Simulation summary

* Ba3Si4P6 (P21/m): TASK calculated VBM–CBM gap 1.21 eV
* ScFeCo4Ga2 (I41/amd): PBEsol formation enthalpy -0.34 eV/atom
* chalcopyrite BeGeAs₂(101) surface: r2SCAN specific surface energy 0.97 J/m2
* Ag₃Zn₅Al₃ (No. 156): r2SCAN modulus of rigidity (G) 40 GPa, Young's modulus (Y) 106 GPa
* AlCl3 (I4132): r2SCAN average volume per atom 28.7 Å³/atom; vs measured: AlCl3 (C2/m): volume 22.09 Å³/atom (diffraction)
* PtGaSnIrS2 (P21): HSE06 magnetic moment 0.00 μ_B/atom
* B₁₇O₂₁N₃ (No. 5): HSE06 calculated VBM–CBM gap 6.68 eV
* W₃O₈ (No. 4), temperature: 300: Boltzmann equation in r²SCAN+U (remark: without scattering by spins) κl,avg at room temperature from r²SCAN+U 0.84 W/(m·K), r2SCAN+U BTE phonon thermal conductivity κph in the direction of poorest heat conduction at room temperature 0.80 W/(m·K), r2SCAN+U Boltzmann-transport phonon thermal conductivity anisotropy factor (highest/lowest direction) at room temperature 1.07